First-principles data

## HfNBr (Pmmn)
vdW-DF3-opt2 results
volume per atom: 21 Å^3/atom
expt.: volume 21.12 Å³/atom (diffraction)

## SbOF (Aem2)
DFT-r2SCAN results
volume per atom: 18 Å^3/atom
expt.: SbOF (Pnma): volume 16.62 Å³/atom (diffraction)

## double perovskite NbYSr2O6
DFT-HSE06 results
volume per atom: 14 Å^3/atom
expt.: volume 14.05 Å³/atom (293 K, diffraction)

## Be5Re3Hf4 (P63/mmc)
DFT-r2SCAN results
volume per atom: 15 Å^3/atom

## YSeF (I4/m)
DFT-r2SCAN results
volume per atom: 23 Å^3/atom
expt.: YSeF (Pnma): volume 21.28 Å³/atom (diffraction)

## BePt2Ca (P63/mmc)
r2SCAN+rVV10 results
volume per atom: 18 Å^3/atom

## MnLiO2 (I-42d)
DFT-r2SCAN results
volume per atom: 10 Å^3/atom
expt.: MnLiO2 (Pmmn): volume 9.23 Å³/atom (diffraction)

## Ta2Sr2Ba2O9 (P321)
DFT-HSE06 results
volume per atom: 15 Å^3/atom